Crystal; Symmetry; System; Theory; Remark; Volume [Å³/atom]; experimental value
Rb6GaBAs4; C2; -; PET-MAD-S 1.6+D3(BJ) (machine-learned potential); -; 36.8; -
Zr2TiWSi4; Pm; -; PET-OMat-S (machine-learned potential); -; 16.1; -
Fe1 Ni5; Cmmm; -; PET-OMat-S (machine-learned potential); -; 10.9; -
Co6 Pd1 Pt5; Immm; biaxial ε_∥ = +2.4%, (001) plane; DFT (PBEsol); -; 13.2; -
Ag2 Ga3 Sr1; P6/mmm; -; MS0; -; 20.1; -
Ni4 Zn3; I4/mmm; -; DFT (r2SCAN); -; 11.6; -
Cu2NiSn; P4/mmm; -4.5% uniaxial strain along [110]; r2SCAN+rVV10; -; 13.0; unstrained Cu2NiSn (Fm-3m): volume 13.26 Å³/atom (diffraction)
C4Cl3CoO4Si; R3; +0.75% uniaxial strain along [11-20]; HSE06+D3; -; 20.0; -
Ca2 Ga3 Hg4 Mg1; P-4m2; -; DFT (r2SCAN); -; 22.9; -
Hg4 Mg2 Se1 Te5; Cm; -; DFT (PBEsol); -; 33.0; -
Bi1 Ge1 Li1 Se3; P3m1; -; MS2; -; 23.2; -
Ge1 Lu1 Zn1; P63/mmc; -; hybrid DFT (HSE06); doubtful: it relaxed to a cell whose proportions differ from the given one's by over 8%; 19.5; -